## monoclinic Zr4CN3 (C2/m, No. 12), (010) facet, 8.1 Å film
PBEsol results
work function: 2.9 eV

## RhCo, slab cut parallel to the (100) plane, about 8 Å thick ({0001} on the underlying hexagonal axes)
PBEsol results
calculated band gap: 0.0 eV

## monoclinic In2O3 (C2/m, No. 12), (100) facet, 12.9 Å film
r²SCAN+D3(BJ) results
remark: doubtful: it includes the strain energy of another functional's geometry
surface energy: 0.9 J/m2

## gray As, isolated sheet, 3 layers
PBE+D3(BJ) results
remark: doubtful
work function: 4.3 eV
lab value: As (R-3m): work function = 3.75 eV (polycrystal, not well substantiated, photoelectric)

## trigonal WMoSe2S2 (P3m1, No. 156), arsenic-for-selenium substitution (AsSe) (next to 3 W), 1 in 8
PBE+D3(BJ) results
lattice constant a: 3.225 Å
lattice constant c: 12.26 Å
mean distance from the doped site to its 3 nearest neighbours: 2.552 Å
change in volume per atom: -0.838 %

## YTaC2 (R-3m)
LDA results
volume: 13 Å³/atom

## PdPtSTe (R3m), Sb substituting for S, 1 in 7
r²SCAN+D3(BJ) results
density of states within about 0.4 eV of the Fermi level: 0.473 states/eV per atom

## Sc3Al2N5 (C2/m), (100) surface, 17.6 Å film
SevenNet-0 (machine-learned potential) results
surface energy: 2.3 J/m2

## CrSi (P63/mmc), (11-20) surface, 4.2 Å film
LDA results
net magnetic moment: 1.0 μB/atom

## Ge3C (P-4m2), (100) surface, 5.4 Å film
PET-OMat-S (machine-learned potential) results
surface energy: 0.8 J/m2

## cubic IrO2 (Pa-3, No. 205), niobium-for-iridium substitution (NbIr), 1 in 8
PBEsol results
lattice constant a: 4.898 Å
mean distance from the doped site to its 6 nearest neighbours: 2.023 Å
change in volume per atom: 1.294 %

## tetragonal Y2PS (P4/mmm, No. 123)
SCAN results
remark: doubtful
density of states within about 0.4 eV of the Fermi level: 0.294 states/eV per atom

## orthorhombic ScHO2 (Cmc21, No. 36)
GLLB-SC results
mean electron effective mass: 1.80 m_e

## VSi2 (Fddd), (001) surface, 12.5 Å film
PET-OMAD-S (machine-learned potential) results
surface energy: 2.2 J/m2

## InGaP2 (P3m1), (11-20) surface, 8.0 Å film
LDA results
electron affinity: 4.0 eV

## orthorhombic GaAl2N3 (Imm2, No. 44)
HSE06@PBE results
calculated band gap: 4.6 eV
lab value: GaAl2N3 (alloy, P63mc): band gap = 4.87 eV (film, optical transmittance and reflectance)

## rhombohedral InAlO3 (R3c, No. 161), (11-20) facet, 10.2 Å film
revPBE+D3(BJ) results
calculated band gap: 2.1 eV

## orthorhombic TiWGe2Si2 (F222, No. 22)
PBEsol results
remark: without LO-TO splitting
highest zone-center phonon frequency: 391 cm-1

## Ti2CS MAX phase, neutral native carbon interstitial (C_i), 32-atom cell, from the pure elements
r2SCAN results
formation energy: 3.5 eV

## Sc2MnGeTe5 (P3m1), neutral Mn vacancy, 36-atom cell, from the pure elements
LDA results
remark: doubtful: it includes the strain energy of another functional's geometry
formation energy: -0.8 eV

## trigonal CdZnTe2 (P3m1, No. 156), thallium-for-cadmium substitution (TlCd), 1 in 9
HSEsol results
remark: doubtful
net spin moment of the cell: 1 μB

## W2MoS5Te (Cm), neutral S vacancy (site 1 of 5), 27-atom cell
PBE+D3(BJ) results
calculated widest gap near the Fermi level: 0.310 eV
calculated gap between filled and empty levels: 0.310 eV

## B20 NiSi (P213, No. 198)
PBEsol results
density of states within about 0.2 eV of the Fermi level: 0.331 states/eV per atom

## tetragonal NbP (I41md, No. 109), selenium-for-phosphorus substitution (SeP), 5.56% Se
r2SCAN results
lattice constant a: 3.339 Å
lattice constant c: 11.50 Å
mean distance from the doped site to its 6 nearest neighbours: 2.594 Å
change in volume per atom: 0.631 %